Computed values

Experiment gives unstrained SnO2 (P42/mnm) a volume of 11.91 Å³/atom (diffraction). PBE+D3 gives rutile SnO2 (biaxial ε_∥ = +2%, (001) plane) a volume of 13.0 Å³/atom.